MACE-MPA-0 (machine-learned potential) predicts that TiNi4Ga3 [I4/mmm] (remark: without LO-TO splitting) has a maximum zone-center phonon frequency (no LO-TO splitting) of 232 cm^-1. revPBE0 predicts that LiLa2TaO6 [P21/c] (at 12 GPa) has an average volume per atom of 11.9 Å³ per atom. MACE-MPA-0 (machine-learned potential) predicts that rutile vanadium dioxide (-2.25% [110] uniaxial strain) has an average volume per atom of 10.2 Å³ per atom. Experimentally, unstrained VO2 (P42/mnm) has a volume of 9.77 Å³/atom (diffraction). DFT (r2SCAN) gives TiNiB [P-3m1] a D(E) averaged from about 0.2 eV below to about 0.2 eV above EF of 0.563 states/eV per atom. PET-OMat-S (machine-learned potential) predicts that Co5Si [P-62m] has a heat of formation of -0.18 eV per atom. r2SCAN+rVV10 gives germanium carbide [P3m1] (biaxially strained by -3% in the (0001) plane) a D(E) averaged from about 0.2 eV below to about 0.2 eV above EF of 0.172 states/eV per atom, a ΔE vs. the undeformed cell of 25.21 meV per atom and a ⟨σ∥⟩ (tension positive) of -10.96 GPa. hybrid DFT (HSE06) predicts that ErAgS2 [I41md] has a maximum local spin moment of 2.955 Bohr magnetons. hybrid DFT (HSE06) gives Ru2PtGa3 [P4/mmm] a computed band gap of 0.00 eV. SevenNet-0 (machine-learned potential) predicts that CaNiSb2 [P4/nmm] (remark: without LO-TO splitting) has a maximum zone-center phonon frequency (no LO-TO splitting) of 177 cm^-1. PBE0 gives Cd5HgS5Te [P3m1] (pressure: 4 GPa) (remark: doubtful: the result may owe much to the strain of another method's geometry) a computed band gap of 1.11 eV. DFT (PBEsol) predicts that CdGa4P4S [R3m] has an average volume per atom of 20.9 Å³ per atom. DFT (r2SCAN) predicts that ordered Hf0.25Zr0.75O2 [P-4m2] has an average volume per atom of 11.2 Å³ per atom. hybrid DFT (HSE06) gives MnCo2Mg3 [P4/mmm] a heat of formation of 0.13 eV per atom. DFT (r2SCAN) gives BaMgAg2Nb2O8 [P-3] an average volume per atom of 14.6 Å³ per atom. r2SCAN+rVV10 predicts that Hf3ZrS5Te3 [P3m1] (biaxially strained by +0.8% in the (0001) plane) has a D(E) averaged from about 0.4 eV below to about 0.4 eV above EF of 0.213 states/eV per atom. DFT (PBEsol) gives LiHTe [Pmc21] (biaxially strained by +2.25% in the (100) plane) an average volume per atom of 22.8 Å³ per atom.